| formula | space group | system | method | result | expt. |
|---|---|---|---|---|---|
| SnSi$_{3}$Ge$_{4}$ | P3m1, trigonal | +0.5% biaxial strain in the (11-20) plane | DFT-PBEsol | a-axis length 4.023 angstrom; c-axis lattice parameter 13.27 angstrom; density 4.424 g/cm³; average nearest-neighbour interatomic distance 2.434 angstrom; shortest center-to-vertex distance in the Sn coordination polyhedron 2.524 angstrom; maximum distance from Sn to its first-shell neighbors 2.593 angstrom | - |
| ZrTiN$_{2}$ | P4/mmm, tetragonal | -1.5% uniaxial strain along [001] | DFT-PBEsol | a-axis length 3.123 angstrom; c-axis lattice parameter 4.329 angstrom; density 6.573 g/cm³; average nearest-neighbour interatomic distance 2.165 angstrom; shortest center-to-vertex distance in the Ti coordination polyhedron 2.165 angstrom; maximum distance from Ti to its first-shell neighbors 2.208 angstrom | - |
| B2 CuZr | - | - | DFT-PBE | a-axis length 3.272 angstrom; density 7.337 g/cm³; average nearest-neighbour interatomic distance 2.834 angstrom; closest interatomic contact involving copper 2.834 angstrom | a = 3.256 Å (reference value quoted for comparison with XRD); CuZr (amorphous, metallic glass): density = 7.33 g/cm³ |
| TiPtSi$_{2}$ | Pmn2$_{1}$, orthorhombic | - | DFT-PBE | a-axis length 4.044 angstrom; cell parameter along the b axis 5.657 angstrom; c-axis lattice parameter 5.110 angstrom; density 8.497 g/cm³; average nearest-neighbour interatomic distance 2.563 angstrom; shortest center-to-vertex distance in the Ti coordination polyhedron 2.629 angstrom | - |
| LaNi$_{2}$Zn | P6$_{3}$/mmc, hexagonal | -2.4% biaxial strain in the (0001) plane | DFT-PBEsol | a-axis length 5.069 angstrom; c-axis lattice parameter 16.54 angstrom; density 8.709 g/cm³; average nearest-neighbour interatomic distance 2.594 angstrom; shortest center-to-vertex distance in the La coordination polyhedron 2.853 angstrom; maximum distance from La to its first-shell neighbors 3.344 angstrom | - |
| ZrTi$_{2}$MoN$_{4}$ | R3m, rhombohedral | +2.4% biaxial strain in the (10-10) plane | DFT-PBEsol | a-axis length 3.020 angstrom; c-axis lattice parameter 30.67 angstrom; density 6.821 g/cm³; average nearest-neighbour interatomic distance 2.134 angstrom; shortest center-to-vertex distance in the N coordination polyhedron 2.098 angstrom; maximum distance from N to its first-shell neighbors 2.267 angstrom | - |
| GdTaP$_{2}$Cl$_{2}$ | R-3m, rhombohedral | - | DFT-PBE | a-axis length 4.680 angstrom; c-axis lattice parameter 20.91 angstrom; density 5.917 g/cm³; average nearest-neighbour interatomic distance 2.592 angstrom | - |
| Mg2GeSiO6 | R3 | - | DFT-PBEsol | a-axis length 4.860 angstrom; c-axis lattice parameter 13.65 angstrom; density 4.378 g/cm³; average nearest-neighbour interatomic distance 1.853 angstrom | - |
| Ge$_{2}$BiSb$_{3}$Te$_{8}$ | R3m, rhombohedral | -1.5% biaxial strain in the (0001) plane | rev-vdW-DF2 | a-axis length 4.236 angstrom; c-axis lattice parameter 84.05 angstrom; density 6.637 g/cm³; average nearest-neighbour interatomic distance 2.991 angstrom; shortest center-to-vertex distance in the Te coordination polyhedron 2.835 angstrom; maximum distance from Te to its first-shell neighbors 3.251 angstrom | - |
| FeBC | P6$_{3}$mc, hexagonal | -1% biaxial strain in the (11-20) plane | DFT-PBE | a-axis length 2.704 angstrom; c-axis lattice parameter 7.411 angstrom; density 5.535 g/cm³; average nearest-neighbour interatomic distance 1.741 angstrom; shortest center-to-vertex distance in the Fe coordination polyhedron 2.018 angstrom; maximum distance from Fe to its first-shell neighbors 2.310 angstrom | - |
| Zr$_{2}$TiO$_{6}$ | P-3m1, trigonal | at 6 GPa | DFT-PBE | a-axis length 3.551 angstrom; c-axis lattice parameter 8.533 angstrom; density 5.815 g/cm³; average nearest-neighbour interatomic distance 2.114 angstrom; shortest center-to-vertex distance in the Zr coordination polyhedron 2.161 angstrom; maximum distance from Zr to its first-shell neighbors 2.249 angstrom | - |
| W$_{6}$ZnSiSe$_{6}$ | P-6, hexagonal | - | DFT-PBE | a-axis length 8.285 angstrom; c-axis lattice parameter 4.596 angstrom; density 10.15 g/cm³; average nearest-neighbour interatomic distance 2.672 angstrom; shortest center-to-vertex distance in the W coordination polyhedron 2.602 angstrom; maximum distance from W to its first-shell neighbors 2.785 angstrom | - |
| Na$_{2}$Br$_{3}$ | R-3c, rhombohedral | - | DFT-PBEsol | a-axis length 7.934 angstrom; c-axis lattice parameter 15.35 angstrom; density 3.400 g/cm³; average nearest-neighbour interatomic distance 2.927 angstrom | - |
| demicheleite-(Cl) (BiSCl) | - | +0.5% biaxial strain in the (001) plane | r2SCAN+D3(BJ) | a-axis length 7.848 angstrom; cell parameter along the b axis 4.008 angstrom; c-axis lattice parameter 9.845 angstrom; density 5.931 g/cm³; average nearest-neighbour interatomic distance 2.709 angstrom; shortest center-to-vertex distance in the Cl coordination polyhedron 2.906 angstrom | BiSCl (Pnma): a = 7.751, b = 3.995, c = 9.992 Å (diffraction, on the paper's own axes); unstrained BiSCl (Pnma): density = 6.04 g/cm³ (298 K, X-ray) |
| WMoS$_{2}$Se$_{2}$ | Pm, monoclinic | +3% uniaxial strain along [100] | PBE+D3(BJ) | a-axis length 5.743 angstrom; cell parameter along the b axis 3.201 angstrom; c-axis lattice parameter 6.417 angstrom; density 7.384 g/cm³; average nearest-neighbour interatomic distance 2.449 angstrom; shortest center-to-vertex distance in the W coordination polyhedron 2.410 angstrom | - |
| monoclinic FePO4 | P21/c | - | PBE+U | a-axis length 5.615 angstrom; cell parameter along the b axis 7.577 angstrom; c-axis lattice parameter 9.326 angstrom; cell angle beta (conventional cell) 119.3 degrees | a = 5.48 Å (powder, diffraction, on the paper's own axes) |
| AuZn$_{2}$Sn$_{2}$ | Ccc2, orthorhombic | -0.75% uniaxial strain along [010] | DFT-PBE | a-axis length 6.098 angstrom; cell parameter along the b axis 11.81 angstrom; c-axis lattice parameter 6.119 angstrom; density 8.520 g/cm³; average nearest-neighbour interatomic distance 2.738 angstrom; shortest center-to-vertex distance in the Au coordination polyhedron 2.703 angstrom | - |
| BaSrHfTiO$_{6}$ | P4/nmm, tetragonal | - | DFT-PBEsol | a-axis length 5.730 angstrom; c-axis lattice parameter 8.037 angstrom; density 6.887 g/cm³; average nearest-neighbour interatomic distance 2.151 angstrom; shortest center-to-vertex distance in the Ba coordination polyhedron 2.815 angstrom; maximum distance from Ba to its first-shell neighbors 2.892 angstrom | - |
| orthorhombic Ni$_{2}$Si | - | +0.5% uniaxial strain along [001] | DFT-PBEsol | a-axis length 4.904 angstrom; cell parameter along the b axis 3.695 angstrom; c-axis lattice parameter 7.043 angstrom; density 7.571 g/cm³; average nearest-neighbour interatomic distance 2.301 angstrom; shortest center-to-vertex distance in the Ni coordination polyhedron 2.294 angstrom | Ni2Si (Pnma): a = 5.007 Å (powder XRD at room temperature, on the paper's own axes); unstrained Ni2Si (Pnma): density = 7.2 g/cm³ (290 K) |
| hcp Ru | P63/mmc | -1.2% biaxial strain in the (11-20) plane | DFT-PBEsol | a-axis length 2.673 angstrom; c-axis lattice parameter 4.192 angstrom; density 12.81 g/cm³; average nearest-neighbour interatomic distance 2.602 angstrom; shortest center-to-vertex distance in the Ru coordination polyhedron 2.602 angstrom; maximum distance from Ru to its first-shell neighbors 2.713 angstrom | unstrained Ru (close-packed hexagonal, P63/mmc): density = 12.37 g/cm³ (298 K); unstrained Ru (hcp, P63/mmc): a = 2.706, c = 4.282 Å |
| In2GaNAs2 | P3m1 | at 4.5 GPa | DFT-PBE | a-axis length 3.896 angstrom; c-axis lattice parameter 9.949 angstrom; density 5.882 g/cm³; average nearest-neighbour interatomic distance 2.351 angstrom | - |
| Cd$_{5}$ZnSSe$_{5}$ | Cm, monoclinic | +1.2% uniaxial strain along [010] | DFT (r2SCAN) | a-axis length 22.13 angstrom; cell parameter along the b axis 4.295 angstrom; c-axis lattice parameter 7.330 angstrom; density 5.341 g/cm³; average nearest-neighbour interatomic distance 2.554 angstrom; shortest center-to-vertex distance in the Zn coordination polyhedron 2.454 angstrom | - |
| Ti$_{2}$Mo$_{2}$CN | Imm2, orthorhombic | - | DFT-PBEsol | a-axis length 4.179 angstrom; cell parameter along the b axis 4.201 angstrom; c-axis lattice parameter 8.367 angstrom; density 7.091 g/cm³; average nearest-neighbour interatomic distance 2.030 angstrom; shortest center-to-vertex distance in the N coordination polyhedron 1.989 angstrom | - |
| Y$_{2}$Ga$_{2}$AlInN$_{6}$ | P1, triclinic | - | DFT-PBE | a-axis length 6.050 angstrom; cell parameter along the b axis 8.050 angstrom; c-axis lattice parameter 8.056 angstrom; density 5.345 g/cm³; average nearest-neighbour interatomic distance 2.011 angstrom; shortest center-to-vertex distance in the Ga coordination polyhedron 1.935 angstrom | - |